Formula	Symmetry	Method	Shear modulus [GPa]	Young's modulus [GPa]	experiment
LiAlWSiN4	R3m, rhombohedral	DFT (r2SCAN)	119	295	-
orthorhombic magnesium silicon nitride	Pna2_1, orthorhombic	DFT (r2SCAN)	114	284	shear modulus = 113 GPa (powder), Young's modulus = 281 GPa (ceramic)
bismuth gallium oxide (BiGaO3)	R3c, rhombohedral	DFT (PBEsol)	48	128	-
rutile tantalum dioxide	-	r2SCAN+rVV10	108	287	-
TiCu3	Pmmn	DFT (r2SCAN)	58	156	-
Ba2SiAs4	I-42d, tetragonal	DFT (r2SCAN)	25	64	-
orthorhombic indium vanadate	-	r2SCAN+rVV10	45	116	-
lutetium indium oxide (Lu3InO6)	Ia-3, cubic	DFT (r2SCAN)	67	178	-
La5CuBi3 intermetallic	P6_3/mcm, hexagonal	DFT (PBEsol)	22	58	-
sodium bismuth selenide (Na3BiSe3)	P2_13, cubic	r2SCAN+rVV10	15	36	-
YAl7N8	Cm	DFT (r2SCAN)	93	240	-
AgPb2Ni2V3O12	I4_1/acd, tetragonal	r2SCAN+U	46	120	-
CsSbCl3	Pm-3m, cubic	r2SCAN+rVV10	7	19	-
rubidium cobalt platinum telluride (Rb2Co2PtTe6)	P-31m, trigonal	DFT (r2SCAN)	21	54	-
nickel manganese sulfide (Ni2MnS3)	P6_3/mmc, hexagonal	DFT (r2SCAN)	56	142	-
Ba2Sr4PbFe4O10Cl6	P4/mmm, tetragonal	r2SCAN+U	26	68	-
YScSe3	Pnma	DFT (r2SCAN)	32	83	-
Sc2TiB4S	P-6m2, hexagonal	DFT (r2SCAN)	175	399	-
TaNbSi4P8	Pm, monoclinic	r2SCAN+D4	37	89	-
thallium protactinium oxide (TlPaO3)	Pm-3m, cubic	DFT (r2SCAN)	61	161	-
Al2Ti3Si2O13	P31m, trigonal	DFT (r2SCAN)	85	221	-
V3CAs	Cmcm, orthorhombic	DFT (r2SCAN)	87	229	-
magnesium molybdenum oxide (Mg2Mo3O8)	R3m, rhombohedral	DFT (r2SCAN)	71	185	-
strontium lead selenide (SrPbSe2)	R-3m, rhombohedral	r2SCAN+rVV10	29	73	-
Ge4S5	I4/m, tetragonal	r2SCAN+rVV10	34	86	-
CuAsTe2	Pnma	r2SCAN+rVV10	18	47	-
magnesium hexafluorosilicate (MgSiF6)	R-3, rhombohedral	DFT (r2SCAN)	45	92	-
Sr14Ge11N6	Pmmn, orthorhombic	r2SCAN+rVV10	34	84	-
zinc selenate (ZnSeO4)	I-4, tetragonal	r2SCAN+rVV10	6	17	-
chalcopyrite cadmium tin phosphide	I-42d, tetragonal	r2SCAN+rVV10	31	81	-
YIn11N12	Cm	r2SCAN+rVV10	51	137	-
PbSe4	P1	r2SCAN+rVV10	11	27	-